Benchmark for spinel-type K2Hg(CN)4

Lattice constant a. Calculations give 12.82 Å with r²SCAN, 13 Å with vdW-DF2, 12.78 Å with GGA-PBEsol, 12.43 Å with DFT-LDA, 12.74 Å with r²SCAN+D3, 13.02 Å with revTPSS, 12.71 Å with r²SCAN+rVV10, 12.92 Å with HSE, 12.93 Å with PBE0, 12.74 Å with SCAN, 12.8 Å with r²SCAN0, 12.87 Å with MS2, 12.96 Å with AM05 and 13.01 Å with GGA-PBE. In the lab it is 12.786 Å (cubic), 12.76 Å (spinel) and 12.79 Å (H1_1 (spinel type), diffraction).

Volume. Calculations give 24.54 Å³/atom with PBE0, 25.1 Å³/atom with revTPSS, 24.2 Å³/atom with MS2, 23.95 Å³/atom with r²SCAN, 23.35 Å³/atom with r²SCAN+rVV10, 24.13 Å³/atom with vdW-DF-cx, 23.49 Å³/atom with SCAN, 23.5 Å³/atom with vdW-DF3-opt2, 25.02 Å³/atom with GGA-PBE, 21.84 Å³/atom with DFT-LDA, 23.7 Å³/atom with GGA-PBEsol, 24.51 Å³/atom with HSE, 23.69 Å³/atom with r²SCAN+D4 and 23.7 Å³/atom with optB86b-vdW. Measurements give 23.61 Å³/atom (diffraction).

Formation energy. Calculations give -0.011 eV/atom with r²SCANh, 0.001 eV/atom with r²SCAN+rVV10, 0.053 eV/atom with revPBE+D3, 0 eV/atom with SCAN, 0.024 eV/atom with PBE0, -0.01 eV/atom with r²SCAN, 0.081 eV/atom with GGA-PBEsol, 0.024 eV/atom with rev-vdW-DF2, -0.012 eV/atom with BEEF-vdW, 0.023 eV/atom with HSE06, corrected for spin-orbit coupling, 0.006 eV/atom with rVV10, 0.036 eV/atom with GGA-PBE, 0.032 eV/atom with HSE and 0.063 eV/atom with DFT-LDA. Measurements give -32.2 kJ/mol, or -0.0303 eV/atom (formation enthalpy).